Calculated properties

When GeMn2SnSr2 in Imma, #74 is calculated with TASK (remark: not the ground state), the magnetization M is 1.59 μ_B/atom.
When Cd2HgSSe2 in Cmc2_1, #36 is calculated with DFT-r2SCAN (remark: doubtful), the average ε∞ is 7.346 and the long-wavelength refractive index n∞ averaged over polarisation directions is 2.710.
We ran DFT-r2SCAN on Pb2Zn3Se4Te in R3m and found that its formation energy per atom is -0.60 eV/atom.
We ran DFT-HSE06 on Co2Sb2TaV in P-4m2, #115 and found that its highest spin moment of any atom is 2.403 μB.
When CoCu4Nb in F-43m, #216 is calculated with DFT-PBEsol, the electronic density of states near the Fermi level (within about 0.2 eV) is 0.426 states/eV per atom, the VRH shear modulus G is 77.81 GPa, the Young's modulus (Voigt–Reuss–Hill average) is 206.5 GPa, the elastic tensor component C11 is 322.6 GPa, the elastic tensor component C12 is 137.7 GPa and the elastic tensor component C44 is 69.32 GPa.
When AuInPd2 in P4/mmm, #123 is calculated with DFT-r2SCAN, the formation energy per atom is -0.48 eV/atom.
We ran mBEEF on In2H2O2SeS in Pm and found that its calculated bandgap is 1.67 eV.
When CaMgO8S2 in R-3, #148 is calculated with DFT-r2SCAN, the volume is 11.1 Å³/atom.
We ran MACE-MPA-0 (machine-learned potential) on Ga3AlP3Sb in Amm2 and found that its bulk modulus K is 73 GPa.
We ran PBEsol+SOC on CoI6Pb2 in C2/m, #12 and found that its highest spin moment of any atom is 2.328 μB and its magnitude of the largest atomic orbital magnetic moment is 0.267 μB.
We ran optB88-vdW on InNbRu2 in R-3m, #166 (at the lattice parameters of CrRu2In) and found that its electronic density of states near the Fermi level (within about 0.4 eV) is 0.172 states/eV per atom.
We ran DFT-r2SCAN on CInNb2 in R-3m, #166 and found that its bulk resistivity at room temperature is 26.3 micro-ohm cm.
We ran WC on AlZn3 in Pm-3m, #221 and found that its calculated bandgap is 0.00 eV.
We ran DFT-PBEsol on Cd2HgMg3S6 in C2/m, #12 and found that its mh* (harmonic average over directions) is 1.040 m_e and its maximum zone-centre vibrational frequency of the computational cell is 402.9 cm-1.
When SrRuTeO6 in P312 (at 20 GPa) is calculated with DFT-r2SCAN, the highest spin moment of any atom is 1.253 μB.
We ran DFT-HSE06 on AuCaSiZn2 in I4mm, #107 (uniaxial strain ε = -1.2% along [100]) and found that its minimum optical phonon frequency ω_min at the Γ point (imaginary modes negative) is 90.42 cm-1.
We ran PET-OMAD-S (machine-learned potential) on Hf6InN2Sc in Amm2, #38 and found that its transverse sound velocity vt of the polycrystalline aggregate is 2.316 km/s and its elastic Debye temperature θD is 294.8 K.
When HgSb2 in P-3m1, #164 is calculated with AM05, the volume is 27.6 Å³/atom.
We ran DFT-PBEsol on Ca2ThS4 in Cmmm and found that its electron effective mass m* is 0.61 m_e.
We ran DFT-PBEsol on Cd2S2Se3Zn3 in R3m, #160 ((11-20) plane strained biaxially by +2%, remaining dimensions unchanged) and found that its minimum optical phonon frequency ω_min at the Γ point (imaginary modes negative) is 31.57 cm-1.
When Ca3In2O6 in I4/mmm, #139 is calculated with DFT-r2SCAN, the volume is 14.5 Å³/atom.
We ran PET-OMat-S (machine-learned potential) on NaLiMgTe2 in P3m1 and found that its elastic tensor component C44 is 7.95 GPa, its Poisson's ratio from the Hill-averaged bulk and shear moduli is 0.293, its longitudinal wave velocity of the polycrystalline aggregate is 3.221 km/s, its transverse sound velocity vt of the polycrystalline aggregate is 1.744 km/s and its elastic Debye temperature θD is 189.2 K.
When HgZn5Se6 in P3m1 is calculated with DFT-PBEsol (remark: doubtful: the gap is so narrow that the bands may be inverted), the mh* (harmonic average over directions) is 0.186 m_e.
We ran PET-OMat-S (machine-learned potential) on AsAu2Cs4Sb in Amm2, #38 and found that its minimum optical phonon frequency ω_min at the Γ point (imaginary modes negative) is 23.64 cm-1.
When Au3Ni in I4/mmm, #139 is calculated with TM, the electronic density of states near the Fermi level (within about 0.2 eV) is 0.565 states/eV per atom and the Fermi-surface average of vF is 5.628 10⁵ m/s.
When SbSrTi in I4/mmm, #139 (+0.5% (110) biaxial strain) is calculated with DFT-HSE06, the volume is 27.9 Å³/atom.
When AgGa3La2 in Cm, #8 is calculated with DFT-PBEsol, the bulk resistivity at room temperature is 64.4 micro-ohm cm.
Experiment gives KAlO2 (Pbca) a volume of 14.35 Å³/atom (diffraction). When KAlO2 in P-3m1 is calculated with PBEsol+D3, the volume is 11.1 Å³/atom.
We ran DFT-HSE06 on Ge2HfTaV2 in P4mm, #99 and found that its calculated bandgap is 0.00 eV.
We ran DFT (LDA) on Al3InP2Sb2 in Cm, #8 (shear strain of +2.25% between the [010] and [001] directions) and found that its calculated bandgap is 0.66 eV.
We ran DFT-PBEsol on hexagonal GeMn3 (uniaxial strain ε = -0.75% along [0001]) and found that its volume is 11.4 Å³/atom.
We ran DFT-r2SCAN on Cu3PS4 in Pmn2_1, #31 ((010) plane strained biaxially by -1.5%, remaining dimensions unchanged) and found that its minimum optical phonon frequency ω_min at the Γ point (imaginary modes negative) is 67.30 cm-1, its average ε∞ is 8.689 and its long-wavelength refractive index n∞ averaged over polarisation directions is 2.948.